1. CoFe2Mn (#65): GGA-PBEsol lattice parameter along the a axis 2.763 angstrom, b 3.950 angstrom, cell parameter along the c axis 7.932 angstrom, ρ 8.654 g/cm³, average nearest-neighbor distance 2.410 angstrom, minimum first-shell coordination distance d_min of Fe 2.410 angstrom
2. Pt6ZnSn (P4/mmm), +1.2% uniaxial strain along [001]: GGA-PBE lattice parameter along the a axis 5.623 angstrom, cell parameter along the c axis 4.045 angstrom, ρ 17.59 g/cm³, average nearest-neighbor distance 2.785 angstrom, minimum first-shell coordination distance d_min of Sn 2.812 angstrom, longest Sn–X distance (X = first-shell neighbor) 2.862 angstrom
3. Zn2AgMg (#225), at 8 GPa: GGA-PBEsol lattice parameter along the a axis 6.152 angstrom, ρ 7.502 g/cm³, average nearest-neighbor distance 2.664 angstrom, minimum first-shell coordination distance d_min of Zn 2.664 angstrom, longest Zn–X distance (X = first-shell neighbor) 2.664 angstrom, ΔV/V_0 -7.708 %
4. VMnSb2 (#164): GGA-PBE lattice parameter along the a axis 3.984 angstrom, cell parameter along the c axis 5.879 angstrom, ρ 7.179 g/cm³, average nearest-neighbor distance 2.718 angstrom
5. ZnMgO2 (#156), -0.75% biaxial strain in the (0001) plane: GGA-PBEsol lattice parameter along the a axis 3.243 angstrom, cell parameter along the c axis 5.173 angstrom, ρ 4.289 g/cm³, average nearest-neighbor distance 1.968 angstrom, minimum first-shell coordination distance d_min of O 1.958 angstrom, longest O–X distance (X = first-shell neighbor) 1.985 angstrom
6. Ni6GeSi (#123): GGA-PBE lattice parameter along the a axis 3.543 angstrom, cell parameter along the c axis 7.086 angstrom, ρ 8.455 g/cm³, average nearest-neighbor distance 2.479 angstrom, minimum first-shell coordination distance d_min of Si 2.470 angstrom, longest Si–X distance (X = first-shell neighbor) 2.505 angstrom
7. Zn3SSe2 (#156), -0.5% uniaxial strain along [1-100]: GGA-PBEsol lattice parameter along the a axis 3.908 angstrom, cell parameter along the c axis 9.619 angstrom, ρ 5.022 g/cm³, average nearest-neighbor distance 2.376 angstrom, minimum first-shell coordination distance d_min of Zn 2.320 angstrom, longest Zn–X distance (X = first-shell neighbor) 2.444 angstrom
8. AuInTe2 (P3m1): GGA-PBE lattice parameter along the a axis 4.622 angstrom, cell parameter along the c axis 7.524 angstrom, ρ 6.764 g/cm³, average nearest-neighbor distance 2.788 angstrom
9. Si2CN4 (#41), +1.2% biaxial strain in the (001) plane: GGA-PBE lattice parameter along the a axis 5.594 angstrom, b 14.17 angstrom, cell parameter along the c axis 4.865 angstrom, ρ 2.139 g/cm³, average nearest-neighbor distance 1.508 angstrom, minimum first-shell coordination distance d_min of C 1.216 angstrom; vs experiment: Si2CN4 (Aea2): a = 5.44, b = 13.58, c = 4.81 Å (powder, diffraction, on the paper's own axes)
10. Sb2Se3 (Pnma), +1.5% biaxial strain in the (100) plane: PBE+D3(BJ) lattice parameter along the a axis 11.53 angstrom, b 4.049 angstrom, cell parameter along the c axis 11.48 angstrom, ρ 5.955 g/cm³, average nearest-neighbor distance 2.688 angstrom, minimum first-shell coordination distance d_min of Sb 2.634 angstrom; vs experiment: Sb2Se3 (orthorhombic, Pnma): a = 11.741, b = 3.962, c = 11.585 Å (40 K, Pnma setting, powder XRD, on the paper's own axes); unstrained Sb2Se3 (orthorhombic, Pnma): density 5.81 g/cm³ (298 K)
11. AlSc2GaB2N6 (#8), -2% uniaxial strain along [100]: GGA-PBE lattice parameter along the a axis 10.39 angstrom, b 2.983 angstrom, cell parameter along the c axis 8.171 angstrom, ρ 3.884 g/cm³, average nearest-neighbor distance 1.730 angstrom, minimum first-shell coordination distance d_min of Sc 2.034 angstrom
12. Ni3Cr4LiO12 (#204): PBE+U lattice parameter along the a axis 7.331 angstrom
13. Mn2OSe (R-3m), at 5 GPa: GGA-PBEsol lattice parameter along the a axis 3.256 angstrom, cell parameter along the c axis 16.59 angstrom, ρ 6.701 g/cm³, average nearest-neighbor distance 2.255 angstrom, minimum first-shell coordination distance d_min of O 2.162 angstrom, longest O–X distance (X = first-shell neighbor) 2.162 angstrom
14. SnSiGeO6 (P2), at 4 GPa: DFT-LDA lattice parameter along the a axis 5.289 angstrom, b 5.992 angstrom, cell parameter along the c axis 5.231 angstrom, ρ 3.642 g/cm³, average nearest-neighbor distance 1.671 angstrom, minimum first-shell coordination distance d_min of O 1.592 angstrom
15. Zn3SSeTe (P3m1), -1% biaxial strain in the (0001) plane: GGA-PBEsol lattice parameter along the a axis 3.987 angstrom, cell parameter along the c axis 9.934 angstrom, ρ 5.278 g/cm³, average nearest-neighbor distance 2.404 angstrom, minimum first-shell coordination distance d_min of Te 2.541 angstrom, longest Te–X distance (X = first-shell neighbor) 2.620 angstrom
16. Bi3SbTe6 (#160), -1.6% biaxial strain in the (0001) plane: PBE+D3(BJ) lattice parameter along the a axis 4.289 angstrom, cell parameter along the c axis 61.35 angstrom, ρ 7.719 g/cm³, average nearest-neighbor distance 3.070 angstrom, minimum first-shell coordination distance d_min of Te 3.004 angstrom, longest Te–X distance (X = first-shell neighbor) 3.227 angstrom